Computed values

[r²SCAN] CaTiMoO6 (No. 149), -1% uniaxial deformation along [0001]: ⟨ε⊥⟩ = 0.163 %
[r²SCAN+rVV10] TiHf2S4Se2 (No. 164) (remark: doubtful: it includes the strain energy of another functional's geometry): formation energy = -1.63 eV/atom
[GFN1-xTB (tight binding)] ordered Si0.5Ge0.5 (No. 166): Hill-averaged shear modulus GH = 40.04 GPa, Hill-averaged Young's modulus = 102.6 GPa, second-order elastic constant C11 = 136.9 GPa, second-order elastic constant C12 = 53.18 GPa, second-order elastic constant C13 = 44.99 GPa, second-order elastic constant C33 = 144.0 GPa
[SevenNet-0 (machine-learned potential)] SnGeSiS6 (P2): formation energy = -0.22 eV/atom
[GGA-PBEsol] ordered Al0.5Ga0.5BN2 (No. 38), +2% uniaxial deformation along [001]: a-axis lattice constant = 2.790 Å, b = 5.573 Å, cell parameter along the c axis = 8.520 Å, volumetric mass density = 4.371 g/cm^3, mean distance to the closest neighbouring atom = 1.697 Å, shortest Al–neighbor distance in the first coordination shell = 1.862 Å
[HSE] orthorhombic LaScO3 (No. 62), +3% axial strain along [001] at fixed cross-section: calculated Eg (direct) = 5.717 eV; vs lab value: unstrained LaScO3 (Pnma): band gap = 6.0 eV (onset of optical conductivity)
[GGA-PBEsol] LiNbO3 (No. 146), R3 atomic arrangement with 43% mixed pairs: energy per atom referenced to the R3c atomic arrangement = 145.7 meV/atom
[revTPSS] Li2SnTeO6 (No. 146): calculated Eg = 2.09 eV; vs lab value: Li2SnTeO6 (Pnn2): band gap = 4.0 eV